Q: What does HSE06@PBE give for a nanosheet of GeYSbSe₄?
A: The calculated smallest valence-to-conduction band gap at the same k-point is 1.835 eV.

Q: What does HSE06 give for high quartz (SiO₂)?
A: The calculated smallest valence-to-conduction band gap at the same k-point is 7.715 eV.
Experimentally, SiO2 (P42/mnm) has an optical gap of 8.75 eV (single crystal, 290 K, optical absorption threshold).

Q: What does HSE06@PBE give for 10H-ZnS?
A: The calculated smallest valence-to-conduction band gap at the same k-point is 3.336 eV.
In the lab, ZnS (zinc blende, F-43m) shows a band gap of 3.7 eV.

Task: estimate the RPBE result for cubic perovskite CsCdF₃ (Pm-3m, #221) (under uniaxial strain of -1% in the [110] direction).
Answer: calculated smallest valence-to-conduction band gap at the same k-point 4.708 eV

Q: What does HSE06@PBE give for Ga₄Se₃S (P3m1, #156) (strained +1.8% in shear between [11-20] and [0001])?
A: The calculated smallest valence-to-conduction band gap at the same k-point is 1.636 eV.

Q: What does HSE06@PBE give for TaNbO5 (Pm) (+2% biaxial strain in the (010) plane, other dimensions held)?
A: The calculated smallest valence-to-conduction band gap at the same k-point is 4.532 eV.

Q: What does GW (G₀W₀@LDA) give for CO₂ (Fd-3m, #227)?
A: The calculated smallest valence-to-conduction band gap at the same k-point is 6.747 eV.

Q: What does PBE give for Rb₂HCl (P4/mbm, #127)?
A: The calculated smallest valence-to-conduction band gap at the same k-point is 3.436 eV.

Task: estimate the PBEsol result for cesium lithium oxide (CsLiO) (Cmcm, #63).
Answer: calculated smallest valence-to-conduction band gap at the same k-point 1.613 eV

Q: What does SCAN give for Ge₅Si₇ (P3m1, #156) (-1% equibiaxial strain in (10-10))?
A: The calculated smallest valence-to-conduction band gap at the same k-point is 0.513 eV.

Q: What does HSE06@PBE give for zinc-blende BeSe (F-43m)?
A: The calculated smallest valence-to-conduction band gap at the same k-point is 5.250 eV.
In experiments on BeSe (F-43m), the smallest direct gap is 5.5 eV (zincblende, direct gap at zone centre).

Q: What does SCAN give for lanthanum yttrium oxide (La₃YO₆) (Pm, #6) (-1% equibiaxial strain in (001))?
A: The calculated smallest valence-to-conduction band gap at the same k-point is 4.353 eV.